Calculated properties

PtSSe, 2D sheet, ε_biax = -0.8% in plane / DFT-PBEsol (remark: doubtful) / conduction band minimum below the vacuum level 4.11 eV
In3Al5N8 (Pm), keeping the Ga3Al5N8 lattice / DFT-PBE / theoretical minimum direct band gap 2.192 eV
PdPt2Co3O6 (C2/m), -1.2% biaxial strain parallel to (001) / PET-OMat-S (machine-learned potential) / cell volume per atom 10.3 Å³ per atom
WMo3Se8 (P-6m2) / GFN1-xTB (tight binding) / cell volume per atom 19.7 Å³ per atom
BaSrHf2O6 (P4/mmm), -1% uniaxial strain along [001] / AM05 (remark: doubtful) / hole effective mass mh* harmonically averaged over directions 1.201 m_0
InAs (P63mc), on the lattice of InSb / PET-OMat-S+D3(BJ) (machine-learned potential) / elastic modulus C44 19.38 GPa / Poisson's ratio (Hill) 0.059 / longitudinal acoustic velocity (polycrystalline average) 3.200 km/s / transverse sound velocity vt of the polycrystalline aggregate 2.191 km/s / θD from the mean sound velocity 216.9 K; vs expt.: unstrained InAs (F-43m): Poisson's ratio 0.28 (polycrystal), longitudinal speed of sound 4.35 km/s, transverse speed of sound 2.35 km/s, Debye temperature 250 K
Cr4GaSe8 (F-43m) / SevenNet-l3i5 (machine-learned potential) / bulk elastic modulus 48 GPa
CoAuNi2Si4 (Pm), -1% biaxial strain parallel to (001) / DFT-PBEsol / longest Au–X distance (X = first-shell neighbor) 2.778 angstrom / out-of-plane strain normal to (001) 1.119 %
Mg4SSe3 (Pm) / PET-MAD-S 1.6+D3(BJ) (machine-learned potential) / cell volume per atom 25.0 Å³ per atom
V2GeSn (P3m1) / DFT (LDA) / theoretical electronic band gap 0.00 eV
RuIrSi2 (P2_1) / LAK / density of electronic states g(E) within roughly 0.2 eV on either side of the Fermi level 0.642 states/eV per atom
Sn2PtS3Se3 (Cm), +0.8% biaxial strain in the (001) plane / r2SCAN+rVV10 / cell volume per atom 23.3 Å³ per atom
Ge3Si7 (Imm2), -0.8% biaxial strain parallel to (001) / Tersoff (force field) / cell volume per atom 20.6 Å³ per atom
H12CuSnN2O6 (P-1), +3% biaxial strain parallel to (100) / r2SCAN+D3(BJ) / maximum local spin moment 0.640 μ_B / energy difference ΔE with respect to the unstrained lattice 2.945 meV atom⁻¹ / mean in-plane normal stress in the tension-positive convention 2.477 GPa
ScSi2TaO8 (I-4m2), -0.75% biaxial strain parallel to (110) / r2SCANh / theoretical electronic band gap 5.09 eV
V4GaTe8 (F-43m) / DFT-r2SCAN / cell volume per atom 26.7 Å³ per atom
ZnMnO3 (I4/mcm) / DFT-HSE06 (remark: doubtful: the step to a band edge, which was taken from another method's bands, may not hold here) / theoretical electronic band gap 1.89 eV
NbNi9Al2 (P4/mmm), -0.75% [100] uniaxial strain / DFT-PBEsol / length of lattice vector c 10.59 angstrom / ρ 8.353 g cm⁻³ / average distance from each atom to its closest neighbor 2.485 angstrom / minimum distance from Nb to its nearest neighbors 2.517 angstrom / longest Nb–X distance (X = first-shell neighbor) 2.545 angstrom / mean ε_trans 0.276 %
GeSi3 (Cm), +1.5% uniaxial strain along [100] / DFT-PBE / CBM effective mass 0.28 m_0
TaNb2CN2 (P-6m2) / MACE-MPA-0 (machine-learned potential) / elastic modulus C44 76.19 GPa / Poisson's ratio (Hill) 0.342 / longitudinal acoustic velocity (polycrystalline average) 6.883 km/s / transverse sound velocity vt of the polycrystalline aggregate 3.375 km/s / θD from the mean sound velocity 506.1 K
ZrHfO4 (P-4m2) / GW (G0W0@PBEsol) / theoretical electronic band gap 6.02 eV
RuNiSi4 (R-3m), P = 10 GPa / DFT-PBEsol / cell parameter a 3.785 angstrom / length of lattice vector c 19.12 angstrom / ρ 5.713 g cm⁻³ / average distance from each atom to its closest neighbor 2.307 angstrom / minimum distance from Ni to its nearest neighbors 2.279 angstrom / longest Ni–X distance (X = first-shell neighbor) 2.319 angstrom
NaCuTiN2 (P-4m2) / PET-MAD-S 1.6 (machine-learned potential) / formation energy per atom -0.68 eV/atom
bismuth antimonide (BiSb) (Fm-3m) / rSCAN / energy per atom referenced to the R3m structure 71.56 meV atom⁻¹
Hf2ZrNbO8 (Pmm2) / SevenNet-l3i5 (machine-learned potential) / cell volume per atom 11.4 Å³ per atom
N-phase sodium niobate, -0.75% [0001] uniaxial strain / DFT-PBE / mean ε_trans 0.165 %
LiInSeTe (I2_12_12_1), -0.75% biaxial strain parallel to (001) / DFT-PBE / cell volume per atom 30.1 Å³ per atom
ZrGe2SiS8 (C2/m) / SevenNet-0 (machine-learned potential) (remark: doubtful: it relaxed to a cell whose proportions differ from the given one's by over 8%) / bulk elastic modulus 55 GPa
RuFe6 (C2/m) / DFT-PBEsol / cell volume per atom 11.4 Å³ per atom
Ca5OSe4 (I4/mmm), P = 8 GPa / DFT-PBEsol / theoretical electronic band gap 1.34 eV
half-Heusler ZrPdSn / DFT-PBEsol (remark: doubtful) / cell volume per atom 20.9 Å³ per atom; vs expt.: volume 21.05 Å³/atom (diffraction)
Y2Sc3N5 (I4/mmm) / DFT-r2SCAN / cell volume per atom 12.8 Å³ per atom